Computed values

At the PBE+D3(BJ) level, ordered In₀.₅Al₀.₅N (space group P3m1, no. 156) (+1% (0001) biaxial strain) (remark: doubtful) shows a one-third of the trace of the high-frequency dielectric tensor of 6.176. According to GGA-PBEsol, ThCr2Si2-type Ba122 (+2.4% (001) biaxial strain) has an atomic volume of 19.3 A^3/atom. As measured, unstrained BaFe2As2 (I4/mmm) has a volume of 20.43 Å³/atom (293 K, diffraction). According to DFT-LDA, a sheet of PbTiBr6 has a CBM depth below vacuum of 5.37 eV. According to GW (G0W0 from PBE), ordered Ga₀.₂₅Al₀.₇₅N (space group Pm, no. 6) (under uniaxial strain of -3% in the [100] direction) has a calculated band gap of 4.96 eV. Experiment gives Ga0.25Al0.75N (alloy, wurtzite, P63mc) a band gap of 5.25 eV (film, 300 K, deep-UV photoluminescence).